DFT results

With r²SCAN, we obtain for Ni4Au2CuAg2 (C2/m) a volume of 13.7 A^3/atom.
With GGA-PBEsol, we obtain for Ti3Co3Ni2Al2 (C2/m) a volume of 12.3 A^3/atom.
With r²SCAN, we obtain for NbPtGe (Pnma) a volume of 16.0 A^3/atom.
Calculations on Cu2ZnSnSe3Te (Cm) with GGA-PBEsol yield a volume of 24.0 A^3/atom.
Calculations on BaPdSn (P213) with GGA-PBEsol yield a volume of 29.6 A^3/atom.
With MACE-MPA-0 (machine-learned potential), we obtain for NaRuO2 (Pnnm) (remark: doubtful: it relaxed to a cell whose proportions differ from the given one's by over 8%) a volume of 12.1 A^3/atom. In the lab, NaRuO2 (R-3m) shows a volume of 10.84 Å³/atom (diffraction).
With r²SCAN, we obtain for Po (Pm-3m) a volume of 37.2 A^3/atom. When Po (Pm-3m) is measured, the volume is 37.43 Å³/atom (283 K, diffraction).
With r²SCAN, we obtain for HfTa3Si2 (Fmm2) a volume of 16.5 A^3/atom.
Calculations on SrPdTe (I4_1md) with GGA-PBEsol yield a volume of 26.3 A^3/atom.
Calculations on LaPd4Hg (F-43m) with MACE-MPA-0 (machine-learned potential) yield a volume of 19.2 A^3/atom.
With r²SCAN, we obtain for Ti2PtAgAl2 (P-6m2) a volume of 15.8 A^3/atom.
With vdW-DF3-opt2, we obtain for IrRu3O8 (Immm) a volume of 10.5 A^3/atom.
Calculations on Cu5Al2Ga (Fmmm) with GGA-PBEsol yield a volume of 12.5 A^3/atom.
With r²SCAN, we obtain for Sc5SbAs3S (Imm2) a volume of 21.1 A^3/atom.
With SOGGA, we obtain for MgZrPdIn (F-43m) a volume of 18.8 A^3/atom.
Calculations on SrIrCuZn (R3m) with r²SCAN yield a volume of 21.2 A^3/atom.
Calculations on AuInTe2 (I-42m) with HSE yield a volume of 35.5 A^3/atom.
Calculations on BaFeO6I (P312) with r²SCAN (remark: not the ground state) yield a volume of 15.2 A^3/atom.
Calculations on Sc4AlAs3Se3 (Pmm2) with GGA-PBEsol yield a volume of 27.7 A^3/atom.
With r²SCAN, we obtain for Nb6Ni7 (R-3m) a volume of 13.7 A^3/atom.
Calculations on Mg3V2O8 (R-3m) with SOGGA11 yield a volume of 11.6 A^3/atom.
With PET-OMat-S (machine-learned potential), we obtain for BaZnSn (Cmcm) a volume of 32.4 A^3/atom. Experiment gives BaZnSn (P63/mmc) a volume of 31.37 Å³/atom (diffraction).
With r²SCAN, we obtain for HfSnS4 (Imma) a volume of 23.5 A^3/atom.
Calculations on WRu3 (I4/mmm) with r²SCAN yield a volume of 14.1 A^3/atom.